Sn2GaBa2 (Cmc21, No. 36) by GGA-PBEsol → V/N 35.4 Å^3/atom
ZnPt2Cr (P4/mmm, No. 123) by BEEF-vdW → V/N 14.7 Å^3/atom
C2H4O2SSe (Pc, No. 7) by rVV10 → V/N 11.6 Å^3/atom [expt.: volume 11.87 Å³/atom (173 K, diffraction)]
GaSrF5 (Immm, No. 71) by GGA-PBEsol → V/N 16.0 Å^3/atom